Computed values

| Compound | Symmetry | Case | Theory | Remark | Result | measured |
|---|---|---|---|---|---|---|
| KAg3HgC6N6 | No. 149 | - | DFT (r2SCAN) | doubtful: it relaxed to a cell whose proportions differ from the given one's by over 8% | cell volume per atom 19.9 Å³/atom | - |
| MnNi5 | No. 189 | - | DFT-PBEsol | - | net magnetization 0.96 μB/atom | - |
| Pd4Cu3Ge | No. 139 | - | DFT (r2SCAN) | - | formation energy from the elements -0.28 eV atom⁻¹ | - |
| Si | Ia-3 | +3% uniaxial strain along [110] | DFT (r2SCAN) | - | cell volume per atom 18.7 Å³/atom | unstrained Si (Ia-3): volume 18.26 Å³/atom (diffraction) |
| ScGa3Al3N7 | No. 8 | - | DFT-PBEsol | - | electron effective mass 0.27 mₑ | - |
| ZrNbTi2V2Ru2 | P-4m2 | - | HSEsol | - | calculated band gap 0.00 eV | - |
| AlN (aluminium nitride) | No. 225 | - | MN12-L | - | mh* (harmonic average over directions) 0.672 mₑ | - |
| Pt2Ni9Ge | No. 123 | - | PBEsol+DMFT | - | maximum long-time d-shell magnetic moment in the paramagnetic phase 0.357 μ_B; max. instantaneous d moment 1.061 μ_B; QP mass enhancement 1.895 | - |
| Ge4P5N3 | No. 146 | - | PET-OMat-S (machine-learned potential) | - | lowest optical phonon frequency at Γ (imaginary shown as negative) 64.58 cm-1 | - |
| Mg8Pt4Pd2ZnAu | P2/m | - | BEEF-vdW | - | DOS near EF (about ±0.4 eV) 0.351 states/eV per atom | - |
| YZrFe2CGe2 | Cm | - | DFT (r2SCAN) | - | cell volume per atom 15.1 Å³/atom | - |
| Mg2Zn4Se5S | No. 1 | - | hybrid DFT (HSE06) | - | calculated Eg^dir 2.681 eV; mh* (harmonic average over directions) 0.383 mₑ | - |
| Ca4Zn2N2BiSb | No. 123 | +4.5% [001]/[110] shear strain | DFT (r2SCAN) | - | DOS near EF (about ±0.2 eV) 0.092 states/eV per atom; strain-induced change in total energy 7.795 meV per atom; stress in shear 2.707 GPa | - |
| Fe3Ni2 | P4/mmm | - | hybrid DFT (HSE06) | doubtful: it relaxed to a cell whose proportions differ from the given one's by over 8% | cell volume per atom 12.1 Å³/atom | - |
| WTaSi4C6 | No. 156 | - | hybrid DFT (HSE06) | - | DOS near EF (about ±0.4 eV) 0.213 states/eV per atom | - |
| TiMnV4Mo2 | No. 59 | biaxially strained by -0.8% in the (001) plane | DFT (r2SCAN) | - | lattice parameter along the a axis 2.993 Å; lattice parameter b 4.347 Å; c-axis lattice parameter 16.93 Å; density ρ 7.516 g cm⁻³; mean distance to the closest neighbouring atom 2.529 Å; smallest first-neighbour distance of titanium 2.639 Å | - |
| Ca2Ag7AuP4 | No. 6 | +2.4% biaxial strain in (001), no Poisson relaxation | DFT-PBEsol | - | calculated band gap 0.00 eV | - |
| AuPd4 | No. 71 | - | DFT-PBEsol | - | DOS near EF (about ±0.2 eV) 1.809 states/eV per atom; E − E(I4/mmm) -3.64 meV per atom | - |
| Ni5AlSe2 | No. 139 | biaxially strained by +0.75% in the (001) plane | r2SCAN+rVV10 | - | DOS near EF (about ±0.2 eV) 0.542 states/eV per atom; strain-induced change in total energy 0.762 meV per atom; mean biaxial stress (tension positive) 1.193 GPa | - |
| CaTi2In4 | No. 139 | - | HISS | - | C33 151.7 GPa; C44 30.91 GPa; VRH Poisson's ratio 0.275; longitudinal sound speed in the polycrystalline material 4.512 km/s; shear sound speed (polycrystalline) 2.514 km/s; θD from elastic constants 297.4 K | - |
| FePdPt2Ni4 | No. 115 | - | PET-OMat-S (machine-learned potential) | - | formation energy from the elements -0.11 eV atom⁻¹ | - |
| cubic potassium hexabromotellurate(IV) | No. 225 | -3% axial strain in the [001] direction | DFT-PBEsol | - | mh* (harmonic average over directions) 1.142 mₑ; strain-induced change in total energy 1.144 meV per atom; applied uniaxial stress (σ > 0 for tension) -0.344 GPa | - |
| Zn5SeTe4 | No. 82 | - | DFT-PBEsol | doubtful | average high-frequency dielectric constant 8.841; static refractive index n(0) averaged over directions 2.973 | - |
| La4SnPTe2 | No. 10 | - | DFT (r2SCAN) | doubtful: it includes the strain energy of another functional's geometry | formation energy from the elements -1.64 eV atom⁻¹ | - |
| In4NAs2Sb | R3m | - | DFT-PBEsol | - | calculated band gap 0.00 eV | - |
| ScMoFe | Imma | - | SevenNet-0 (machine-learned potential) | - | shear modulus (VRH average) 25.58 GPa; polycrystalline Young's modulus (Hill) 71.45 GPa; VRH Poisson's ratio 0.397; longitudinal sound speed in the polycrystalline material 4.766 km/s; shear sound speed (polycrystalline) 1.972 km/s; θD from elastic constants 260.7 K | - |
| Fe2CoPt2Ni | No. 99 | - | DFT (r2SCAN) | - | DOS near EF (about ±0.2 eV) 0.832 states/eV per atom; spin polarization P close to the Fermi level -66.44 %; shear modulus (VRH average) 89.20 GPa; polycrystalline Young's modulus (Hill) 234.2 GPa; C11 376.2 GPa; C12 89.72 GPa | - |
| CuPd3Au2Sn8 | No. 6 | - | PET-OMat-S (machine-learned potential) | - | shear modulus (VRH average) 20.27 GPa; polycrystalline Young's modulus (Hill) 55.86 GPa; VRH Poisson's ratio 0.378; longitudinal sound speed in the polycrystalline material 3.366 km/s; shear sound speed (polycrystalline) 1.492 km/s; θD from elastic constants 177.6 K | - |
| 3C-carborundum | - | biaxially strained by +2% in the (111) plane | GFN1-xTB (tight binding) | - | calculated band gap 1.85 eV | unstrained SiC (3C, F-43m): band gap 2.4 eV (indirect, low temperature) |
| Cr3P2 (chromous phosphide) | No. 127 | - | DFT-PBEsol | - | DOS near EF (about ±0.2 eV) 1.111 states/eV per atom; spin polarization P close to the Fermi level 29.31 %; largest on-site spin moment 1.058 μ_B | - |
| CaIr2Ga2 | No. 127 | - | PET-MAD-S 1.6 (machine-learned potential) | - | formation energy from the elements -0.60 eV atom⁻¹ | - |
| In5AlAs3Sb3 | No. 38 | - | BEEF-vdW | doubtful: this method may have relaxed the cell to another structure than the given one | DOS near EF (about ±0.4 eV) 0.408 states/eV per atom | - |